Computed values

With HLE16, we obtain for Sc2MgGeO6 (#148) (same cell size and shape as MgY2GeO6) a theoretical electronic band gap of 4.44 eV.

Calculations on SnRhNb half-Heusler (under uniaxial strain of +1.5% in the [111] direction, other dimensions fixed) with HSE yield a theoretical minimum direct band gap of 1.495 eV.

With HSE, we obtain for Ru2HfSi2 (#139) a theoretical electronic band gap of 0.00 eV.

With GGA-PBEsol, we obtain for Ir3LaGe2 (#191) a heat of formation of -0.66 eV atom⁻¹.

With r²SCAN, we obtain for CdAg (R-3m) (remark: doubtful) a ⟨vF⟩ of 13.55 10⁵ m/s.

Calculations on ordered Mg0.4Cd0.6S0.2Se0.8 (#160) ((0001) biaxial strain, ε = +0.75%) with GGA-PBEsol (remark: doubtful) yield a mean electronic dielectric constant ε∞ of 6.251 and an isotropically averaged refractive index n(λ → ∞) of 2.500.

With GGA-PBEsol, we obtain for Al6CuAg (#225) a room-temperature resistivity of 6.5 μΩ·cm.

With BEEF-vdW, we obtain for ordered Mg0.75Zn0.25ZrBi (#107) a volume per atom of 24.8 A^3/atom.

Calculations on NiP2 (Pnnm) with mBEEF yield a volume per atom of 13.4 A^3/atom. When NiP2 (C2/c) is measured, the volume is 14.59 Å³/atom (diffraction).

With GW (G0W0@HSE06), we obtain for Cd2MgSTe2 (Imm2) a theoretical electronic band gap of 2.10 eV.

With rVV10, we obtain for NiSe2 (#164) an average DOS within approximately ±0.4 eV of the Fermi level of 0.511 states/eV per atom.

With rev-vdW-DF2, we obtain for In2AuBaGe (#107) an average DOS within approximately ±0.2 eV of the Fermi level of 0.345 states/eV per atom.